{"formula": "Bi1 Sb1 Te3", "sg": "#160", "xc": "vdW-DF-cx", "net magnetic moment [μB per atom]": 0.00}
{"formula": "calcium aluminum antimonide Ca5Al2Sb6", "sg": "#55", "experimental value": "band gap = 0.5 eV, optical gap = 0.65 eV (Ca5Ga2As6 type, optical absorption), density = 4.26 g/cm³ (Ca5Ga2As6 type, single crystal, directly measured density, not X-ray)", "xc": "HSE06 hybrid DFT", "calculated least direct gap [eV]": 0.65, "calculated band gap with spin-orbit coupling [eV]": 0.57, "density [g/cm³]": 4.29, "energy above competing phases [meV/atom]": -15}
{"formula": "intermetallic Ca6Ir2In", "sg": "#71", "xc": "r2SCAN meta-GGA", "mean energy of a set of vacancies [eV]": 0.69}
{"formula": "intermetallic Nb3Ni3Ga2(112) surface", "sg": "#63", "case": "treated as non-magnetic", "xc": "r2SCAN meta-GGA", "work function [eV]": 4.09}
{"formula": "F24 Mn16 O3 Te1", "sg": "#23", "xc": "r2SCAN+U", "density [g/cm³]": 4.35, "energy above competing phases [meV/atom]": 47}
{"formula": "intermetallic Ca5Sn2(110) surface", "sg": "#66", "xc": "r2SCAN meta-GGA", "surface energy [J/m²]": 0.69}
{"formula": "zircon-type NdCrO4", "xc": "HSE06 hybrid DFT", "remark": "4f levels left out", "calculated band gap [eV]": 1.91}
{"formula": "niobium ruthenium boride NbRuB", "sg": "#51", "case": "(211) face", "xc": "r2SCAN meta-GGA", "surface energy [J/m²]": 3.00}
{"formula": "copper cadmium gallium telluride CuCdGaTe3", "sg": "#8", "case": "(010) face", "xc": "r2SCAN meta-GGA", "ionization potential [eV]": 4.95}
{"formula": "potassium platinum antimonide KPtSb2", "sg": "#63", "case": "(110) face", "xc": "r2SCAN+rVV10", "work function [eV]": 3.02}
{"formula": "Ca1 Sb4 Te7", "sg": "#164", "xc": "HSE06 hybrid DFT", "calculated least direct gap [eV]": 0.61, "calculated band gap with spin-orbit coupling [eV]": 0.16}
{"formula": "barium ruthenium oxide Ba4Ru3O10", "sg": "#64", "xc": "r2SCAN meta-GGA", "density [g/cm³]": 6.69, "energy above competing phases [meV/atom]": -13, "cohesive energy [eV/atom]": 5.43}
{"formula": "tantalum vanadium silicide Ta3V7Si6", "sg": "#189", "xc": "r2SCAN meta-GGA", "density [g/cm³]": 7.97, "energy above competing phases [meV/atom]": 21, "cohesive energy [eV/atom]": 5.91, "states at Fermi level [per eV per atom]": 0.54}
{"formula": "Mg2Au3Ga", "sg": "P-3m1", "xc": "r2SCAN meta-GGA", "density [g/cm³]": 11.43, "energy above competing phases [meV/atom]": 47, "cohesive energy [eV/atom]": 3.20, "states at Fermi level [per eV per atom]": 0.25}
{"formula": "B2 Ge1 Ir5 Sc2", "sg": "#127", "xc": "r2SCAN meta-GGA", "net magnetic moment [μB per atom]": 0.00}
{"formula": "LaCoB5O10", "sg": "P21/c", "xc": "r2SCAN+U", "density [g/cm³]": 4.29, "energy above competing phases [meV/atom]": -7}
{"formula": "monoclinic TaTe2", "sg": "#12", "experimental value": "density = 9.16 g/cm³ (monoclinic)", "xc": "vdW-DF-cx", "density [g/cm³]": 9.41, "energy above competing phases [meV/atom]": -39, "states at Fermi level [per eV per atom]": 0.35}
{"formula": "calcium zinc oxide CaZn7O8", "sg": "#8", "xc": "the study of doping limits (r2SCAN, against HSE06's band edges)", "n-type doping limit below the conduction-band bottom [eV]": -1.44, "p-type doping limit above the valence-band top [eV]": 0.55}
{"formula": "M'-YTaO4", "sg": "#13", "experimental value": "optical gap = 5.1 eV (at an unstated temperature, from absorption and luminescence, on a powder); YTaO4 (C2/c): band gap = 5.0 eV (transmittance)", "xc": "HSE06 hybrid DFT", "calculated least direct gap [eV]": 6.11, "calculated band gap with spin-orbit coupling [eV]": 5.68}
{"formula": "CaHf(BO3)2", "sg": "R-3", "xc": "r2SCAN meta-GGA", "volume [Å³ per atom]": 11.2}
{"formula": "o-LiMnO2", "experimental value": "volume = 9.23 Å³/atom (diffraction)", "xc": "r2SCAN+U", "volume [Å³ per atom]": 9.2}
{"formula": "zirconium titanium silicide ZrTiSi2", "sg": "#31", "xc": "GGA-PBEsol", "net magnetic moment [μB per atom]": 0.00}
{"formula": "As3 O2 S3", "sg": "#139", "xc": "r2SCAN+rVV10", "volume [Å³ per atom]": 16.0}
{"formula": "pyrochlore Y2Hf2O7", "sg": "Fd-3m", "xc": "the study of doping limits (r2SCAN, against HSE06's band edges)", "n-type doping limit below the conduction-band bottom [eV]": 0.64}